Simulation summary

compound & symmetry & system & functional & result & experimental value \\
\hline
tetragonal NiHfSrAs$_2$ & #119 & - & DFT-r2SCAN & lattice constant a 4.016 Å; lattice parameter c 13.44 Å; mass density 7.275 g/cm³; mean nearest-neighbor separation 2.723 Å & - \\
wurtzite beryllium selenide & #186 & - & DFT-r2SCAN & lattice constant a 3.643 Å; lattice parameter c 6.010 Å; mass density 4.230 g/cm³; mean nearest-neighbor separation 2.236 Å; average distance d$_{avg}$ from Be to the 4 nearest atoms 2.239 Å & BeSe (sphalerite, F-43m): density 4.315 g/cm³ \\
Sr2SnO4 & Cmce & at 5 GPa & DFT-HSE06 & lattice constant a 5.632 Å; length of lattice vector b 12.35 Å; lattice parameter c 5.741 Å; mass density 5.952 g/cm³; mean nearest-neighbor separation 2.125 Å; shortest O–neighbor distance in the first coordination shell 2.023 Å & - \\
wurtzite indium phosphide & - & (11$\bar{2}$0) biaxial strain, ε = -0.8% & DFT-r2SCAN & lattice constant a 4.149 Å; lattice parameter c 6.789 Å; mass density 4.751 g/cm³; mean nearest-neighbor separation 2.544 Å; shortest P–neighbor distance in the first coordination shell 2.544 Å; longest P–X distance (X = first-shell neighbor) 2.550 Å & InP (P63mc): a = 4.142, c = 6.801 Å (nanostructure, X-ray diffraction); unstrained InP (zincblende, F-43m): density 4.8 g/cm³ \\
orthorhombic V$_2$Ti$_2$CN$_3$ & #65 & - & DFT-r2SCAN & lattice constant a 5.919 Å; length of lattice vector b 8.375 Å; lattice parameter c 2.961 Å; mass density 5.694 g/cm³; mean nearest-neighbor separation 2.057 Å & - \\
Xe & P63/mmc & at 3 GPa & HSE06+D3 & lattice constant a 4.006 Å; lattice parameter c 6.541 Å; mass density 4.797 g/cm³; mean nearest-neighbor separation 4.006 Å & Xe (fcc, Fm-3m) at ambient pressure: density 3.77 g/cm³ \\
cubic ZrAu$_3$NaTe$_4$ & #215 & - & DFT-r2SCAN & lattice constant a 6.549 Å; mass density 7.188 g/cm³; mean nearest-neighbor separation 2.785 Å & - \\
β-aluminum titanate & - & +2.4% [010] uniaxial strain & DFT-r2SCAN & lattice constant a 3.562 Å; length of lattice vector b 9.571 Å; lattice parameter c 9.650 Å; mass density 3.671 g/cm³; mean nearest-neighbor separation 1.857 Å; shortest O–neighbor distance in the first coordination shell 1.842 Å & Al2TiO5 (pseudobrookite, Cmcm): a = 3.6 Å (Cmcm setting, single-crystal X-ray diffraction, on the paper's own axes); unstrained Al2TiO5 (Cmcm): density 3.77 g/cm³ (theoretical density) \\
tetragonal CrV$_7$ & #139 & - & DFT-r2SCAN & lattice constant a 4.181 Å; lattice parameter c 11.88 Å; mass density 6.536 g/cm³; mean nearest-neighbor separation 2.552 Å & - \\
tetragonal Al$_4$GaN$_5$ & #87 & - & DFT-r2SCAN & lattice constant a 6.446 Å; lattice parameter c 4.073 Å; mass density 4.860 g/cm³; mean nearest-neighbor separation 2.010 Å; shortest N–neighbor distance in the first coordination shell 2.003 Å; longest N–X distance (X = first-shell neighbor) 2.081 Å & - \\
V5Al & Cmmm & - & DFT-r2SCAN & lattice constant a 4.320 Å; length of lattice vector b 12.37 Å; lattice parameter c 3.048 Å; mass density 5.744 g/cm³; mean nearest-neighbor separation 2.515 Å & - \\
monoclinic HgAg$_2$GeSe$_3$Te & #8 & at 1 GPa & DFT-r2SCAN & lattice constant a 8.575 Å; length of lattice vector b 8.360 Å; lattice parameter c 7.351 Å; mass density 6.518 g/cm³; mean nearest-neighbor separation 2.502 Å; shortest Ag–neighbor distance in the first coordination shell 2.590 Å & - \\